With Boltzmann equation in the hybrid HSE06, we obtain for orthorhombic holmium copper oxide HoCuO3 in Pnma (temperature: 300) a mean lattice thermal conductivity in HSE06 at 300 K of 7.82 W/(m K), a lattice thermal conductivity in its worst direction at 300 K by the Boltzmann equation in HSE06 of 5.20 W/(m K), a ratio of the best direction's lattice thermal conductivity to the worst's at 300 K by the Boltzmann equation in HSE06 of 2.20, a mean width of the phonons, as a share of their frequency, in HSE06 at 300 K of 1.5 % and a share of the lattice thermal conductivity that is tunnelling between modes at 300 K by the Boltzmann equation in HSE06 of 3.61 %.
With phonons alone in r2SCAN, at 300 K, we obtain for hexagonal calcium beryllium silicide CaBeSi in P63/mmc a mean free path of electrons at 300 K in r2SCAN of 9.4 nm.
Calculations on Y3Cu3O8 in P21 with r2SCAN+U yield a density of 5.18 g/cm³ and an energy above competing phases of 58 meV/atom.
With r2SCAN+U, we obtain for Lu9Cr3Sb4O28 in P2 a shear modulus of 104 GPa and a Young's modulus of 263 GPa.
With DFT-HSE06, we obtain for tetragonal lanthanum manganese bismuth oxide LaMnBiO in P4/nmm a calculated band gap of 1.00 eV.
With r2SCAN+rVV10, we obtain for monoclinic Cs3AsTe3 in P21/m a density of 4.68 g/cm³, an energy above competing phases of -3 meV/atom and a cohesive energy of 2.80 eV/atom.
With r2SCAN+rVV10, we obtain for hexagonal indium gallium selenide InGaSe2 in P-6m2 a bulk modulus of 29 GPa.
With perturbation theory (r2SCAN), we obtain for monoclinic Zn3TeS2 in Cc an electronic permittivity, as AMSET was given it of 6.3.
Calculations on orthorhombic CuGe2P3 in Imm2 (temperature: 300) with Boltzmann equation in PET-MAD, on a structure that the potential relaxed and DFT didn't yield a share of the lattice thermal conductivity that is tunnelling between modes at 300 K by the Boltzmann equation in a learned potential of 0.43 %, a share of the heat-carrying phonons' scattering that is by four-phonon collisions at 300 K by the Boltzmann equation in a learned potential of 13.5 %, a free path beyond which half of the heat is carried at 300 K by the Boltzmann equation in a learned potential of 198.9 nm, a lattice thermal conductivity along a at 300 K by the Boltzmann equation in a learned potential of 26.28 W/(m K), a lattice thermal conductivity along b at 300 K by the Boltzmann equation in a learned potential of 25.80 W/(m K) and a lattice thermal conductivity along c at 300 K by the Boltzmann equation in a learned potential of 25.15 W/(m K). Experimentally, CuGe2P3 (phase not stated) has a thermal conductivity of 3.76 W/(m K) (300 K).
With r2SCAN+rVV10, we obtain for trigonal Y3Ca2Se4I2 in P-3m1 a contrast of the reflectance between polarisations at 555 nm of 3 points.
With r2SCAN0, of the electrons alone, at long wavelengths, we obtain for monoclinic Cs4Al2O6 in C2/m a birefringence of 0.060 and a refractive index of 1.626.
Calculations on trigonal strontium ruthenium oxide SrRu2O6 in P-31m with DFT-HSE06 yield a free path beyond which half of the heat is carried at 300 K by the Boltzmann equation in HSE06 of 25.5 nm and a share of the heat-carrying phonons' scattering that is by four-phonon collisions at 300 K by the Boltzmann equation in HSE06 of 6.6 %.
Calculations on cubic bismuth arsenide BiAs in Fm-3m with r2SCAN+rVV10 yield a plasma frequency along a of 1.04 eV, a plasma frequency along b of 1.04 eV, a plasma frequency along c of 1.04 eV and a highest plasma frequency of any direction of 1.04 eV.
Calculations on rhombohedral IrRu3Sn6LaTe6 in R-3 with DD-RSH-CAM with spin-orbit coupling yield a calculated band gap of 0.39 eV.
With DFT-HSE06, we obtain for monoclinic indium selenide In2Se3 in P21 a calculated least direct gap of 1.63 eV. Experiment gives In2Se3 (phase not stated) a smallest direct gap of 1.42 eV (direct).
With perturbation theory (r2SCAN), we obtain for rhombohedral ScSiSe3 in R-3 (temperature: 300, bands: hse06, carriers: electrons, doping: 19) an electronic permittivity, as AMSET was given it of 7.2.
Calculations on orthorhombic CuAg2PTeSe3 in Pmn21 with DFT-r2SCAN yield a calculated band gap of 0.29 eV.
Calculations on NiPtS2 in Pmmm (temperature: 300, mass of: S, mass: 79.0) with Boltzmann equation in PET-MAD, on a structure that the potential relaxed and DFT didn't, with S's mass set to 79 yield a share of the lattice thermal conductivity that is tunnelling between modes at 300 K by the Boltzmann equation in a learned potential, with one element's mass changed of 0.15 %, a share of the heat-carrying phonons' scattering that is by four-phonon collisions at 300 K by the Boltzmann equation in a learned potential, with one element's mass changed of 6.2 %, a free path beyond which half of the heat is carried at 300 K by the Boltzmann equation in a learned potential, with one element's mass changed of 91.7 nm, a lattice thermal conductivity along a at 300 K by the Boltzmann equation in a learned potential, with one element's mass changed of 32.71 W/(m K), a lattice thermal conductivity along b at 300 K by the Boltzmann equation in a learned potential, with one element's mass changed of 38.06 W/(m K) and a lattice thermal conductivity along c at 300 K by the Boltzmann equation in a learned potential, with one element's mass changed of 23.49 W/(m K).
Calculations on β-Y2Si2O7 in C2/m (temperature: 300) with DFT-HSE06 yield a lattice thermal conductivity in its best direction at 300 K by the Boltzmann equation in HSE06 of 11.48 W/(m K), a mean lattice thermal conductivity with one isotope of each element at 300 K by the Boltzmann equation in HSE06 of 9.51 W/(m K), a share of the heat-carrying phonons' scattering that is by four-phonon collisions at 300 K by the Boltzmann equation in HSE06 of 12.8 %, a free path beyond which half of the heat is carried at 300 K by the Boltzmann equation in HSE06 of 51.3 nm, a lattice thermal conductivity along a at 300 K by the Boltzmann equation in HSE06 of 11.48 W/(m K) and a lattice thermal conductivity along b at 300 K by the Boltzmann equation in HSE06 of 7.40 W/(m K). In the lab, it shows a thermal conductivity of 6.3 W/(m K) (polycrystal, 295 K, steady-state thermoreflectance).
Calculations on orthorhombic lead zinc oxide PbZnO2 in Ima2 with DFT-HSE06 yield a magnetic moment of 0.00 μB per atom.
Calculations on monoclinic Ga2La2PbBaO8 in P21 (temperature: 300) with DFT-HSE06 yield a lattice thermal conductivity in HSE06 at 300 K in the best direction of 1.75 W/(m K), a mean lattice thermal conductivity with one isotope of each element at 300 K by the Boltzmann equation in HSE06 of 1.63 W/(m K), a share of the heat-carrying phonons' scattering that is by four-phonon collisions at 300 K by the Boltzmann equation in HSE06 of 7.1 %, a free path beyond which half of the heat is carried at 300 K by the Boltzmann equation in HSE06 of 32.0 nm, a lattice thermal conductivity along a at 300 K by the Boltzmann equation in HSE06 of 1.62 W/(m K) and a lattice thermal conductivity along b at 300 K by the Boltzmann equation in HSE06 of 1.56 W/(m K).
With DFT-r2SCAN, we obtain for orthorhombic gadolinium silver titanium oxide GdAgTi2O6 in Pmn21 a density of 6.67 g/cm³, an energy above competing phases of 50 meV/atom and a cohesive energy of 6.28 eV/atom.
Calculations on Ge17Se3 in Pmma (temperature: 300) with DFT-r2SCAN (remark: without scattering by electrons) yield a lattice thermal conductivity in its best direction at 300 K by the Boltzmann equation in r2SCAN of 12.63 W/(m K), a mean lattice thermal conductivity with one isotope of each element at 300 K by the Boltzmann equation in r2SCAN of 7.54 W/(m K), a lattice thermal conductivity along a at 300 K by the Boltzmann equation in r2SCAN of 12.63 W/(m K), a lattice thermal conductivity along b at 300 K by the Boltzmann equation in r2SCAN of 5.73 W/(m K) and a lattice thermal conductivity along c at 300 K by the Boltzmann equation in r2SCAN of 2.27 W/(m K).
Calculations on Li5B3C11F2 in P3 with DFT-HSE06 yield a volume of 12.2 Å³ per atom.